Computed values

Compound & Space group & System & Theory & Remark & Calculated minimum direct band gap [eV] & measured \\
\hline
rhombohedral perovskite LaAlO$_3$ & - & - & PBE+D3 & - & 3.985 & band gap 5.6 eV (perovskite) \\
Ga$_3$P$_2$Sb & P3m1 & biaxial ε$_∥$ = -2%, (0001) plane & rSCAN & - & 0.146 & Ga3P2Sb (alloy, F-43m): band gap 1.7 eV (film, spectroscopic ellipsometry) \\
SnSi2O6 & C2 & on the lattice of GeSi2O6 & r2SCAN0 & - & 6.494 & - \\
GeSi$_3$O$_8$ & Cmmm & ε = -2.25% along [010], all other strain components zero & HSE06+D3(BJ) & - & 5.938 & - \\
HgGa$_2$S$_4$ & I-4 & cell parameters taken from HgGa$_2$Se$_4$ & GLLB-SC & - & 2.278 & HgGa2S4 (I-4): band gap 3.0 eV (extrapolated to 0 K, by photoluminescence excitation, on a single crystal) \\
B3 AgBr & - & - & GW (G0W0 from PBE) & - & 2.413 & AgBr (phase not stated): smallest direct gap 4.44 eV (4.2 K, exciton peak plus binding energy, optical absorption) \\
Li$_2$ZnSnS$_4$ & I-42m & - & HSE06@PBE & - & 2.743 & Li2ZnSnS4 (Pc): band gap 2.87 eV (powder, diffuse reflectance) \\
MgCdGeSiO$_6$ & R3 & biaxial ε$_∥$ = -1.5%, (0001) plane & mBJ & - & 5.453 & - \\
Y$_2$Ge$_2$O$_5$ & P-3m1 & - & HSE06@PBE & - & 1.790 & - \\
SrHf$_3$O$_6$ & R32 & - & DFT-PBEsol & doubtful: the gap is so narrow that the bands may be crossed or inverted & 0.215 & - \\
Ag$_2$Ge$_2$O$_3$ & R-3m & - & PW91 & - & 0.684 & - \\
ZrTiO$_4$ & P-4m2 & - & PBEsol+U & - & 2.909 & ZrTiO4 (alloy, Pbcn): band gap 3.65 eV (diffuse reflectance at room temperature) \\
WMo$_3$S$_8$ & Imm2 & biaxial ε$_∥$ = -1%, (010) plane & GLLB-SC & - & 1.819 & - \\
wurtzite InN & P63mc & at 0.5 GPa & DFT-HSE06 & - & 0.582 & InN (wurtzite, P63mc) at ambient pressure: band gap 0.7 eV (298 K, approximate) \\
K$_3$TaNb$_2$O$_9$ & P4mm & - & DFT-PBE & - & 2.340 & - \\
GeSnO$_4$ & P321 & - & HSE03 & - & 3.736 & - \\
HfSnO4 & Pmc21 & on the lattice of HfTiO4 & PBE+U & - & 2.346 & - \\
Ba$_3$ZrSn$_2$O$_9$ & Cmmm & biaxial ε$_∥$ = -2.25%, (001) plane & PBE0@PBE & - & 4.893 & - \\
Al$_4$Se$_3$S & P3m1 & - & PBEsol0 & - & 3.688 & - \\
AlNbO$_4$ & P-4m2 & - & HSE03 & - & 3.264 & - \\
CuAlBr4 & Cmmm & - & PBEsol0 & - & 2.021 & CuAlBr4 (P-42c): optical gap 4.39 eV (powder, diffuse reflectance onset) \\
sphalerite (ZnS) & - & biaxial ε$_∥$ = +0.5%, (111) plane & PBE0@PBE & - & 4.001 & unstrained ZnS (β, F-43m): band gap 3.6 eV (0 K) \\
Bi2SeTe2 & - & sheet, +1% uniaxial strain in its plane, at right angles to a shortest lattice vector & DFT-r2SCAN & - & 1.536 & - \\
rock-salt CaSe & Fm-3m & -1.2% uniaxial strain parallel to [111] & PBE0 & - & 4.786 & unstrained CaSe (NaCl type, Fm-3m): smallest direct gap 4.9 eV (single crystal, 2 K, direct gap at X point) \\
Mg$_2$Zn$_3$O$_5$ & I-4m2 & -0.75% uniaxial strain parallel to [001] & DFT (LDA) & - & 1.301 & Zn0.6Mg0.4O (alloy, wurtzite, P63mc): optical gap 4.35 eV (film, 298 K, direct-gap plot, excitonic edge, barrier layer, optical transmittance) \\
ZrNF & F-43m & +1% uniaxial strain parallel to [001] & GW (G0W0 from PBE) & - & 4.893 & - \\
GaAl2BAs4 & Cm & +2.4% uniaxial strain along [100] & GLLB-SC & - & 0.596 & - \\
AlGaN2 & R-3m & on the lattice of ScGaN2 & B3LYP & - & 3.015 & - \\
AgCuIn$_2$S$_4$ & I-4 & - & DFT-r2SCAN & - & 0.317 & - \\
hexagonal Ge$_2$Bi$_2$Te$_5$ & P-3m1 & - & HSE06@PBE & - & 1.024 & - \\
Al$_5$P$_2$As$_3$ & Imm2 & cell parameters taken from Ga$_5$P$_2$As$_3$ & PBE0 & - & 2.675 & - \\
YSc2InN4 & P4mm & at 2.5 GPa & DFT-HSE06 & - & 1.439 & - \\